Computed values

barium calcium arsenide (Ba₂CaAs₂) (P2₁/c) by r2SCAN+rVV10 => net magnetic moment μ 0.00 μB per atom
cesium hexafluorovanadate(V) (CsVF₆) (R3̄), start: HSE06 by G0W0@HSE06 with spin-orbit coupling => theoretical band gap E_g 7.20 eV
tungsten dinitride (WN₂) (P6₃/mmc) by HSE06 hybrid DFT => theoretical band gap E_g 1.96 eV
LaY3O6 (R3) by r2SCAN+U ΔSCF, scaled to measurement => predicted lowest Ce³⁺ 4f → 5d excitation energy 3.23 eV
TiO2 (Pbcn) by r2SCAN meta-GGA => incompressibility 222 GPa [expt.: TiO2 (rutile, P42/mnm): bulk modulus 222 GPa (K' fixed at 4, high-pressure X-ray diffraction)]
BaLa2Cu2O7 (I4/mmm), (101) surface by r2SCAN meta-GGA => E_vac − E_VBM 3.65 eV
sodium scandium indium sulfide (Na₂ScInS₄) (R3̄m) by G0W0 with spin-orbit coupling => theoretical band gap E_g 3.52 eV
manganese iron gold nitride (Mn₂Fe₅AuN₇) (R3m) by r2SCAN meta-GGA (remark: the magnetic order is undecided) => net magnetic moment μ 0.59 μB per atom
NiV3O6 (R3), neutral O vacancy by r2SCAN meta-GGA => vacancy-induced change in total magnetic moment 2 Bohr magnetons
Co₃Ge₂Sb (P6/mmm) by r2SCAN meta-GGA => shear modulus 114 GPa, Young's modulus (Y) 280 GPa
niobium nitride (Nb₁₆N₁₇) (I4̄m2) by r2SCAN meta-GGA => mass per unit volume 8.07 g/cm3, energy above the lowest-energy combination of other phases 29 meV/atom, cohesive energy 6.88 eV per atom, density of states at the Fermi level 0.17 per eV per atom
LiMg₁₄MoNi₄O₂₀ (P2₁/m) by r2SCAN+U => ΔH_f -2.58 eV per atom
dysprosium indium oxide (DyIn₃O₆) (Pcca), (011) slab by r2SCAN meta-GGA => surface energy σ 1.31 J m-2
barium copper germanide (Ba₃Cu₂Ge₂) (Immm) by r2SCAN+rVV10 => net magnetic moment μ 0.00 μB per atom
KAl7Si2F30 (R-3m) by HSE06 hybrid DFT => theoretical band gap E_g 9.30 eV
MnFe4NiAl4 (R3m), neutral Fe vacancy, Fe-rich by r2SCAN meta-GGA => ΔE_f 0.02 eV
calcium scandate (CaSc₂O₄) (Cmcm) by r2SCAN meta-GGA => ΔH_f -3.68 eV per atom
BiIrSe (Pmn21) by r2SCAN+rVV10 => ΔH_f -0.29 eV per atom
SrMgNi₄ intermetallic (F4̄3m) by r2SCAN meta-GGA => net magnetic moment μ 0.24 μB per atom
Gd3LuTi4O14 (R-3m) by r2SCAN meta-GGA (remark: the magnetic order is undecided) => net magnetic moment μ 0.32 μB per atom
B₈Ba₂₃HgO₂₄Sb₈ (Cm) by HSEsol => theoretical band gap with SOC 0.48 eV, mass per unit volume 5.17 g/cm3, energy above the lowest-energy combination of other phases 50 meV/atom
strontium bismuth oxide (SrBi₂O₆) (P3̄1m) by r2SCAN+rVV10 => incompressibility 86 GPa
bismuth magnesium cadmium selenide (Bi₂Mg₁₅Cd₈Se₂₃) (P1) by HSEsol => net magnetic moment μ 0.00 μB per atom
Sc4NiPd3 (Im-3m), (110) surface, no spin by r2SCAN meta-GGA => surface energy σ 1.31 J m-2
Nb14CrB30 (P6/mmm), (10-12) surface by r2SCAN meta-GGA => surface energy σ 2.52 J m-2
cesium gallium telluride (CsGaTe₂) (I4/mcm) by HSE06 hybrid DFT => theoretical smallest direct gap 2.19 eV, theoretical band gap with SOC 1.39 eV
Mn₄Al₇ intermetallic (I4/mmm), (001) slab, slab: large by learned potential, on a structure that it relaxed and DFT didn't => H adsorption energy from a machine-learned potential (geometry optimized with that potential, not DFT) 0.09 eV, N adsorption energy from a machine-learned potential (geometry optimized with that potential, not DFT) -0.97 eV, E_ads(H) − E_ads(N) from an MLIP (MLIP-relaxed structure, no DFT relaxation) 1.05 eV
tantalum borate (TaBO₄) (I4₁/a) by r2SCAN meta-GGA => net magnetic moment μ 0.00 μB per atom
scandium titanium tantalum carbide (Sc₁₇Ti₄Ta₄C₂₁) (P1̄), (101̄) slab by r2SCAN meta-GGA => E_vac − E_VBM 2.91 eV
(110)-oriented enargite-type copper selenophosphate surface by r2SCAN meta-GGA => E_vac − E_VBM 4.82 eV
magnesium beryllium aluminum fluoride (MgBeAlF₇) (P2₁/c) by a hybrid's calculation of manganese's light (HSE06 ΔSCF on r2SCAN+U's structure, scaled to measurement) => emission energy E_em of Mn²⁺ 2.42 eV
scandium nickel silicide (Sc₂NiSi₆) (Cmmm) by r2SCAN meta-GGA => incompressibility 106 GPa